Simulation summary

According to r2SCAN meta-GGA, KCu3S2 (space group C2/m) has a formation energy from the elements of -0.58 eV per atom.
At the r2SCAN meta-GGA level, As3 La4 Te1 (space group No. 221) shows a formation energy from the elements of -1.84 eV per atom.
According to r2SCAN meta-GGA, Ca1 Na2 O4 Ti1 (space group No. 121) has a density ρ of 2.68 g/cc, an energy above the convex hull of competing phases of 83 meV/atom and an E$_{coh}$ of 5.25 eV per atom.
According to r2SCAN meta-GGA, Sr3Ga2Si2 (space group Immm) has a mean atomic volume of 26.9 Å^3/atom.
At the r²SCAN+rVV10, harmonic level, Au1 K1 Te1 (space group No. 194) shows a one-dimensional root-mean-square displacement of tellurium at 298 K from dispersion-corrected r2SCAN of 0.125 angstrom.
At the r²SCAN+rVV10 level, H1 In2 Na4 (space group No. 65) shows a minimum plasma frequency over polarization directions of 3.72 eV, a flat-surface solar absorptance of 52 %, a −ε$_1$/ε$_2$ at 633 nm of 0.00, a reflectance (633 nm) of 33 %, a luminous transmittance in daylight (10 nm film) of 37 % and a ΔR between polarizations at 633 nm of 45 points.
According to a relaxation time of 10 fs in r²SCAN with spin-orbit coupling, KCuTe (space group P63/mmc) (temperature: 600, doping: 20) has a peak thermoelectric power factor (PF) for electrons at 600 K with a constant relaxation time of 10 fs of 41.5 μW/(cm K²) and a (S²σ)_max for hole doping (CRTA, τ = 10 fs, T = 600 K) of 20.3 μW/(cm K²).
At the r2SCAN meta-GGA level, F3 O4 P1 Sn3 (space group No. 146) shows a calculated band gap E$_g$ of 4.28 eV. As measured, it has a band gap of 4.31 eV (powder, 295 K, diffuse reflectance).
At the HSE06 hybrid DFT level, Ca1 O4 Rb2 Si1 (space group No. 82) shows a calculated band gap E$_g$ of 5.11 eV.
According to r²SCAN+rVV10, Cl1 Ge1 I2 Tl1 (space group No. 7) has a formation energy from the elements of -0.65 eV per atom.
At the HSE06 hybrid DFT level, InSnSeCl (space group Pmn21) shows a calculated E$_g$^dir of 1.20 eV.
At the r²SCAN, from the Fermi surface level, ScPd (space group Pm-3m) shows a mean intraband plasma frequency of 6.82 eV.
According to r²SCAN+rVV10, CeNF (space group R-3m) has a formation energy from the elements of -2.87 eV per atom.
According to phonons alone in r²SCAN, at 300 K, N3 Ru1 Th2 (space group No. 71) has an electron MFP at 300 K from r²SCAN of 10.7 nm.
At the r²SCAN+rVV10 level, Al1 Na2 O2 (space group No. 166) shows a net magnetization of 0.00 μB/atom.
At the r²SCAN+rVV10 level, Bi1 I4 O12 Tl1 (space group No. 9) shows a low-frequency dielectric constant of 23.4.